First-principles data

## NiSbSe (Pmn2_1, No. 31)
PBEsol results
mean atomic volume: 19.0 Å3/atom
measured: NiSbSe (P213): volume = 18.79 Å³/atom (diffraction)

## Ta5Mo3 (Im-3m, No. 229)
MACE-MPA-0 (machine-learned potential) results
mean atomic volume: 17.2 Å3/atom